{"formula": "huebnerite MnWO₄", "experiment": "formation enthalpy -1305 kJ/mol (powder, 298.15 K)", "xc": "r2SCAN+U+rVV10", "enthalpy of formation [eV atom⁻¹]": -2.3}
{"formula": "HoAl₃", "sg": "P6₃/mmc, No. 194", "xc": "DFT (PBE)", "enthalpy of formation [eV atom⁻¹]": -0.4}
{"formula": "Ti₂CH₂", "sg": "P3̄m1, No. 164", "xc": "DFT (r2SCAN)", "enthalpy of formation [eV atom⁻¹]": -0.8}
{"formula": "SnSe", "sg": "P4₁2₁2, No. 92", "experiment": "SnSe (Pnma): formation enthalpy -91 kJ/mol (298 K, thermochemical tables)", "xc": "DFT (r2SCAN)", "enthalpy of formation [eV atom⁻¹]": -0.4}